Computed values

Calculations on YFeSi [Pnma] with OFR2 (remark: doubtful: it includes the strain energy of another functional's geometry) yield a formation enthalpy of -0.53 eV per atom.
Calculations on TiPt2SSe5 [Cm] with rev-vdW-DF2 yield a formation enthalpy of -0.64 eV per atom.
Calculations on Ag2ZnSc2S5 [Cm] with DFT (r2SCAN) yield a formation enthalpy of -1.21 eV per atom.
With MACE-MPA-0 (machine-learned potential), we obtain for TiMoSi2C4 [P3m1] a formation enthalpy of 0.01 eV per atom.
In experiments on ZrSiO4 (phase not stated), the formation enthalpy is -484 kcal/mol (298 K). Calculations on ZrSiO4 [R-3m] with DFT (PBEsol) yield a formation enthalpy of -2.52 eV per atom.
With MACE-MPA-0+D3(BJ) (machine-learned potential), we obtain for HgZn4Se4Te [R3m] a formation enthalpy of -0.51 eV per atom.
With DFT (PBEsol), we obtain for In3GaSb4 [I-42m] (remark: doubtful: it includes the strain energy of another functional's geometry) a formation enthalpy of -0.08 eV per atom.
With DFT (r2SCAN), we obtain for Ag4InBi [F-43m] a formation enthalpy of 0.06 eV per atom.
With r²SCAN+rVV10, we obtain for HfTe5 [Cmcm] a formation enthalpy of -0.50 eV per atom.
Calculations on Zr4MoN4 [I4/m] with DFT (r2SCAN) yield a formation enthalpy of -1.63 eV per atom.
Calculations on Sc2GeTe [P3m1] (38% unlike-species pairs, P3m1 ordering) with hybrid DFT (HSE06) (remark: doubtful: it includes the strain energy of another functional's geometry) yield a formation enthalpy of -1.07 eV per atom.
Calculations on KLiCrO4 [I-4] with DFT (PBEsol) yield a formation enthalpy of -2.05 eV per atom.
With PET-OMAD-S (machine-learned potential), we obtain for Pb2Bi2S5 [P-3m1] (0% unlike-species pairs, P-3m1 ordering) (remark: doubtful: it includes the strain energy of another functional's geometry) a formation enthalpy of -0.32 eV per atom.
Calculations on SrPd3Li2 [P6/mmm] with DFT (r2SCAN) yield a formation enthalpy of -0.54 eV per atom.
Calculations on V2RhPt [Cmmm] with DFT (PBEsol) yield a formation enthalpy of -0.48 eV per atom.
Calculations on Zr3Ti3Sn2Ga [P-62m] with DFT-LDA (remark: doubtful: it includes the strain energy of another functional's geometry) yield a formation enthalpy of -0.52 eV per atom.
Calculations on Hf3SnO8 [P-4m2] with DFT (r2SCAN) yield a formation enthalpy of -3.34 eV per atom.
With DFT (r2SCAN), we obtain for Lu2NiGa [P4/mmm] a formation enthalpy of -0.54 eV per atom.
Calculations on ordered Mg0.25Hg0.25Zn0.5Te [Aem2] with hybrid DFT (HSE06) yield a formation enthalpy of -0.62 eV per atom.
With RPA@r²SCAN, we obtain for HfNbRuNi [P4mm] (remark: doubtful: it includes the strain energy of another functional's geometry) a formation enthalpy of -0.34 eV per atom.
With r²SCAN+rVV10, we obtain for Ti3SnSe3Te5 [P3m1] a formation enthalpy of -0.66 eV per atom.
Calculations on Mg6Co4ZnCdSi4 [Cm] with DFT (r2SCAN) yield a formation enthalpy of -0.18 eV per atom.
Calculations on Li2Ga2SiS6 [Cc] with SOGGA (remark: doubtful: it includes the strain energy of another functional's geometry) yield a formation enthalpy of -0.91 eV per atom.
Calculations on FePt9Cu2 [P4/mmm] with SOGGA (remark: doubtful: it includes the strain energy of another functional's geometry) yield a formation enthalpy of -0.14 eV per atom.
With OFR2, we obtain for L12 Pt3Ag [Pm-3m] a formation enthalpy of 0.01 eV per atom.
Calculations on YPtPO [P4/nmm] with AM05 yield a formation enthalpy of -1.87 eV per atom.
With RPA@r²SCAN, we obtain for TiNiB [P-3m1] a formation enthalpy of -0.46 eV per atom.
Experiment gives Ni2In3 (P-3m1) a formation enthalpy of -103.6 kJ/mol, or -0.2147 eV/atom (298.15 K, experimental value quoted from Schmid). Calculations on Ni2In3 [P-3m1] with DFT (r2SCAN) yield a formation enthalpy of -0.23 eV per atom.
With DFT-LDA, we obtain for SrRh2SiGe [I4mm] (remark: doubtful: it includes the strain energy of another functional's geometry) a formation enthalpy of -0.90 eV per atom.
With SevenNet-0 (machine-learned potential), we obtain for Mn5B2Si [I4/mcm] a formation enthalpy of -0.41 eV per atom.
With DFT (PBEsol), we obtain for SrVAsO6 [P312] a formation enthalpy of -2.17 eV per atom.
Calculations on C6H10BrNO2 [P-1] with vdW-DF2 (remark: doubtful: it includes the strain energy of another functional's geometry) yield a formation enthalpy of -0.37 eV per atom.